Calculated properties

compound; symmetry; system; functional; remark; calculated energy band gap [eV]; lab value
AlCuSO; No. 10; -; DSH; -; 2.3; -
Be2SSe; P-4m2; -; DFT-HSE06; -; 3.4; -
Cd2MgS3; No. 119; +1.5% axial strain in the [001] direction; DFT-HSE06; -; 2.7; -
P2SSe2; No. 166; -; M06-SX; -; 0.7; -
Al2BaO4; No. 5; -2.4% axial strain in the [001] direction; SCAN+rVV10; doubtful; 4.3; Al2BaO4 (P63): optical gap = 6.5 eV (roughly, at 10 K, by ultraviolet excitation spectroscopy, on a powder)
BaZrN2; I-42d; -; DFT-HSE06; -; 3.2; BaZrN2 (P4/nmm): band gap = 1.97 eV (polycrystal, optical absorption edge)
cubic ReO3; -; at a pressure of 3 GPa; DFT-HSE06; -; 0.0; ReO3 (Pm-3m) at ambient pressure: band gap = 0 eV (metallic, no gap)
PdTa2Sb3; No. 115; using the Zr2PdSb3 cell parameters; AM05; -; 0.0; -
Ga4AsSb3; No. 25; -; DFT-HSE06; -; 0.6; GaAs0.25Sb0.75 (alloy, F-43m): band gap = 0.68 eV (polycrystal, 300 K, optical)
BiK2CsF6; No. 146; using the CsRb2BiF6 cell parameters; HISS+SOC; -; 6.3; -
cubic perovskite NbBaO3; -; at a pressure of 15 GPa; DFT-HSE06; -; 0.0; -
MgAs2O6; C2/m; -; DFT-HSE06; -; 4.6; -
TiSnS4; P3m1; -3% biaxial strain in the (0001) plane; HSE06+D3(BJ); -; 0.9; -
Pd5TiSi4; No. 123; using the TiRu5Si4 cell parameters; DFT-HSE06; -; 0.0; -
LuAlNb2O8; Cm; -; HISS; -; 5.5; -
GeTe; No. 87; -; HLE17; -; 0.7; GeTe (R3m): optical gap = 0.8 eV (crystalline, approximate absorption edge, probably Burstein-shifted above the true gap)
ilmenite TiNiO3; No. 148; -; GW (G₀W₀@r2SCAN); not the ground state; 3.5; -
Ga3AlN2Sb2; Cmm2; -; HISS; -; 0.0; -
GaInV4; No. 12; -; HSE12s+SOC; -; 0.0; -
ZnMgSe2; No. 115; (001) biaxial strain, ε = +0.75%; DFT (LDA); -; 1.7; -
SbOCl; No. 129; -; HSE06+D3; -; 2.7; -
SnPbSi; P-3m1; on the lattice of SnGeSi; DFT-HSE06; -; 0.0; -
ScAu4Sn; P6/mmm; on the lattice of YAu4Sn; r2SCAN+SOC; -; 0.0; -
SbSeO; No. 139; -; rMGGAC; -; 0.2; -
Pt4CrV; No. 47; -3% axial strain in the [010] direction; DFT-HSE06; -; 0.0; -
InAuLi2Cl6; No. 146; -; DFT-PBEsol; -; 2.0; -
GaAu2CdBa; No. 119; -; DFT-HSE06; -; 0.0; -
W4Nb2TaTi; No. 12; -; DFT-r2SCAN; -; 0.0; -
C2HgN2Se2; No. 14; -; MN12-SX; -; 3.3; -
HfLaNaO4; No. 129; -; DD-PBE0; -; 5.8; -
Ta2O5; No. 59; +1% axial strain in the [001] direction; DFT-HSE06; -; 4.0; unstrained Ta2O5 (orthorhombic): band gap = 4.1 eV
AlKSiO4; No. 82; (110) in-plane biaxial strain of +3.6%, no out-of-plane cell relaxation; DFT-PBEsol; -; 4.3; -